DFT results

- Ba2CuTeO6 [C2/m, #12]: HSE06, corrected for spin-orbit coupling calculated band gap 3.52 eV
- BiCu3O2(SeO3)2Cl [Pmmn]: r²SCAN+D4 atomic volume 14.6 Å3/atom [measured: volume 14.73 Å³/atom (diffraction)]
- wurtzite GaN [P63mc, #186], on the r2SCAN structure: r²SCAN with independent particles and r²SCAN's gap, at 589 nm index of refraction 2.45, birefringence δ 0.0359 [measured: refractive index 2.35 (wurtzite, at 1000 nm)]
- pyrochlore KOs2O6: rev-vdW-DF2 vL 6.05 km/s, transverse sound velocity 3.51 km/s, θD 475 K [measured: Debye temperature 280 K (β-pyrochlore)]
- KNb3O8 [Cmcm], on the r2SCAN structure: G₀W₀@r²SCAN calculated direct band gap 4.84 eV
- CoCO3 [R-3c, #167]: optB88-vdW elastic stiffness c33 154 GPa, elastic stiffness c44 50.4 GPa, elastic stiffness c66 65.5 GPa
- A15 Nb3Pb: rev-vdW-DF2 a-axis length 5.339 angstrom [measured: a = 5.333 Å (diffraction)]
- Co2Si [Pnma, #62]: MS2 formation energy -0.31 eV/atom [measured: formation enthalpy -114 kJ/mol (298 K)]
- half-Heusler TiNiSn [F-43m]: PBE a-axis length 5.951 angstrom [measured: a = 5.93 Å (half-Heusler, MgAgAs type)]
- rock-salt CrN: HSEsol highest vibrational frequency at Γ including longitudinal-transverse optical splitting 708 1/cm, ωLO(Γ) 708 1/cm
- CuH [P63mc]: r²SCAN+D4 elastic stiffness c33 169 GPa, elastic stiffness c44 37.4 GPa, elastic stiffness c66 36.3 GPa
- CaTa4O11 [P6322, #182]: r²SCAN0 atomic volume 12.7 Å3/atom [measured: volume 12.81 Å³/atom (diffraction)]